Simulation summary

We ran r2SCAN on ZrWAl$_6$ (C2/m) and found that its density is 5.68 g/cm³, its energy above competing phases is 27 meV/atom, its cohesive energy is 4.74 eV/atom and its states at Fermi level is 0.18 per eV per atom.
When a Bi$_2$Sn$_3$Te$_6$(0001) slab (R$\bar{3}$m) is calculated with r2SCAN, the surface energy is 0.04 J/m2.
When WC-type ZrSe (P$\bar{6}$m2) is calculated with r2SCAN, the volume is 20.1 Å³/atom.
We ran r2SCAN on Pt$_2$Bi$_3$Sb (P2$_1$) and found that its magnetic moment is 0.00 μB/atom.
When Sn$_2$MoO$_6$ (P4$_2$/mnm) is calculated with HSE06, the theoretical least direct gap is 1.91 eV and the density is 6.71 g/cm³.
When a ZnInGeAs$_3$(100) slab (Cm) is calculated with r2SCAN+rVV10, the surface energy is 0.81 J/m2.
We ran r2SCAN on LiSc$_{15}$C$_8$ (P3m1) and found that its bulk modulus is 73 GPa.
When a Mg$_5$NbRh$_6$(01$\bar{1}$2) slab (P$\bar{3}$m1) is calculated with r2SCAN, the surface energy is 1.99 J/m2.
When a CaCu5-type LaCu$_5$(10$\bar{1}$0) slab is calculated with r2SCAN (remark: on the LaCu side of (10−10), O next to La, H to Cu and La), the barrier to splitting adsorbed H2O in r2SCAN is 0.06 eV, the energy of H2O's fragments side by side in r2SCAN is -3.02 eV and the transition-state energy for splitting H2O in r2SCAN is -0.831 eV.
We ran r2SCAN on Sc$_6$WO$_{12}$ (R$\bar{3}$) and found that its magnetic moment is 0.00 μB/atom.
We ran HSE06 on ordered Mg$_{0.25}$Zn$_{0.75}$Te (I$\bar{4}$2m) and found that its theoretical least direct gap is 2.45 eV and its theoretical band gap with spin-orbit coupling is 2.15 eV. When Mg0.25Zn0.75Te (alloy, F-43m) is measured, the band gap is 2.4 eV (UV-vis-NIR transmittance).
When fergusonite lutetium tantalate (C2/c) is calculated with HSE06, the theoretical least direct gap is 5.90 eV and the theoretical band gap with spin-orbit coupling is 5.74 eV.